Formula, Space group, Case, Theory, Remark, Result, expt.
SrHgO2, "R-3m, rhombohedral", "indium substitutional on mercury, 1 out of 7", WC, -, theoretical maximum bandgap in the neighbourhood of the Fermi energy 1.189 eV; theoretical gap between the highest occupied and lowest unoccupied levels 0.000 eV, -
Ag3CuO2, "R-3m, rhombohedral", "nitrogen substitutional on oxygen, 1 out of 8", HSE06, -, theoretical maximum bandgap in the neighbourhood of the Fermi energy 1.033 eV; theoretical gap between the highest occupied and lowest unoccupied levels 0.000 eV, -
CuSiO3, Pmma, "Nb substituting for Si, 1 in 8", HSE06, not the ground state, theoretical maximum bandgap in the neighbourhood of the Fermi energy 3.070 eV; theoretical gap between the highest occupied and lowest unoccupied levels 0.032 eV; total magnetization of the cell 7 μB; maximum spin magnetic moment on a single atom 0.767 μB, "undoped CuSiO3 (dehydrated dioptase, R-3): band gap = 3.52 eV (powder, 300 K, UV-VIS reflectance)"
V2O5, "P-1, triclinic", -, DD-PBE0, -, theoretical maximum bandgap in the neighbourhood of the Fermi energy 3.507 eV; theoretical gap between the highest occupied and lowest unoccupied levels 3.507 eV, V2O5 (Pmmn): band gap = 2.3 eV
scheelite-type ZrSiO4, -, "copper substitutional on silicon, 1 out of 4", M06-SX, -, theoretical maximum bandgap in the neighbourhood of the Fermi energy 4.339 eV; theoretical gap between the highest occupied and lowest unoccupied levels 1.662 eV; total magnetization of the cell 1 μB; maximum spin magnetic moment on a single atom 0.317 μB, undoped ZrSiO4 (amorphous): band gap = 6.0 eV
Sn2Si5CGe6, "P1, triclinic", "indium substitutional on tin (site 1 of 2), 1 out of 6", HSE06, -, theoretical maximum bandgap in the neighbourhood of the Fermi energy 0.786 eV; theoretical gap between the highest occupied and lowest unoccupied levels 0.000 eV, -
Pb2Ti3O8, P-1, "Sb substituting for Pb, 1 in 4", M06-SX, doubtful, theoretical maximum bandgap in the neighbourhood of the Fermi energy 1.936 eV, -
Y2GeMoO8, "I-4, tetragonal", "lanthanum substitutional on yttrium (site 2 of 2), x_La = 10%", BEEF-vdW, -, theoretical maximum bandgap in the neighbourhood of the Fermi energy 2.243 eV; theoretical gap between the highest occupied and lowest unoccupied levels 2.243 eV, -
MgS, "F-43m, cubic", -, SOGGA11, -, theoretical maximum bandgap in the neighbourhood of the Fermi energy 3.586 eV; theoretical gap between the highest occupied and lowest unoccupied levels 3.586 eV, -
K2NiF4-type K2ZnF4, -, -, HSE06, -, theoretical maximum bandgap in the neighbourhood of the Fermi energy 6.733 eV; theoretical gap between the highest occupied and lowest unoccupied levels 6.733 eV, -
In2Ga2P3As, Cm, "Si substituting for In (next to 1 As and 3 P), 25% Si", TASK, -, theoretical maximum bandgap in the neighbourhood of the Fermi energy 1.406 eV; theoretical gap between the highest occupied and lowest unoccupied levels 0.000 eV, -
YCuO3, "Pnma, orthorhombic", "neutral oxygen self-interstitial, 40-atom simulation cell", DD-RSH-CAM, "doubtful: the cells may be in different spin or electronic states, so their differences needn't come from the stated change", theoretical maximum bandgap in the neighbourhood of the Fermi energy 0.997 eV; theoretical gap between the highest occupied and lowest unoccupied levels 0.997 eV; maximum spin magnetic moment on a single atom 1.283 μB, -
Na2CdTiO4, "I-4, tetragonal", "lead substitutional on sodium (site 2 of 2), x_Pb = 25%", r2SCAN, -, theoretical maximum bandgap in the neighbourhood of the Fermi energy 2.299 eV; theoretical gap between the highest occupied and lowest unoccupied levels 0.000 eV, -
AgZnPS4, "I-4, tetragonal", "germanium substitutional on phosphorus, 1 out of 5", HSE06, -, theoretical maximum bandgap in the neighbourhood of the Fermi energy 3.527 eV; theoretical gap between the highest occupied and lowest unoccupied levels 0.000 eV, "undoped AgZnPS4 (Pna21): band gap = 2.76 eV (powder, optical gap)"
LaBi3Fe4O12, Pm, -, HSE06, -, theoretical maximum bandgap in the neighbourhood of the Fermi energy 2.131 eV; theoretical gap between the highest occupied and lowest unoccupied levels 2.131 eV; maximum spin magnetic moment on a single atom 4.192 μB, -
YSc4InN6, "P-3m1, trigonal", "neutral missing scandium atom (site 2 of 2), 36-atom simulation cell", HISS, "doubtful: the run may have ended in a false, metastable or unconverged electronic or spin state", theoretical maximum bandgap in the neighbourhood of the Fermi energy 1.400 eV, -
KAgRuCl6, "P312, trigonal", "neutral helium interstitial, 27-atom simulation cell", CAM-B3LYP, "doubtful: the cells may be in different spin or electronic states, so their differences needn't come from the stated change", theoretical maximum bandgap in the neighbourhood of the Fermi energy 4.229 eV, -
Cd6HgTe7, "R3m, rhombohedral", "neutral tellurium-on-cadmium antisite defect (site 5 of 6), 42-atom simulation cell", HSE06, -, theoretical maximum bandgap in the neighbourhood of the Fermi energy 0.827 eV; theoretical gap between the highest occupied and lowest unoccupied levels 0.827 eV, -
Cu3PS4, I-42m, "As substituting for P, 1 in 4", HSE06, -, theoretical maximum bandgap in the neighbourhood of the Fermi energy 1.452 eV; theoretical gap between the highest occupied and lowest unoccupied levels 1.452 eV, -
InGa5As6, "P-4m2, tetragonal", "neutral missing gallium atom (site 2 of 3), 24-atom simulation cell", HSE06, -, theoretical maximum bandgap in the neighbourhood of the Fermi energy 0.743 eV; theoretical gap between the highest occupied and lowest unoccupied levels 0.000 eV, -
Ga6PAs5, "C2, monoclinic", -, r2SCAN+D3(BJ), -, theoretical maximum bandgap in the neighbourhood of the Fermi energy 1.178 eV; theoretical gap between the highest occupied and lowest unoccupied levels 1.178 eV, -
MgCdS2, Pmmn, "P substituting for S (next to 4 Cd and 2 Mg), 1 in 16", HSE06, -, theoretical maximum bandgap in the neighbourhood of the Fermi energy 1.700 eV; theoretical gap between the highest occupied and lowest unoccupied levels 0.000 eV, -
KICl2, "R-3m, rhombohedral", "neutral hydrogen interstitial, 28-atom simulation cell", HSE06, -, theoretical maximum bandgap in the neighbourhood of the Fermi energy 1.813 eV; theoretical gap between the highest occupied and lowest unoccupied levels 1.813 eV; total magnetization of the cell 1 μB; maximum spin magnetic moment on a single atom 0.336 μB, -
MgZn2S3, I-4m2, -, LDA, -, theoretical maximum bandgap in the neighbourhood of the Fermi energy 2.464 eV; theoretical gap between the highest occupied and lowest unoccupied levels 2.464 eV, -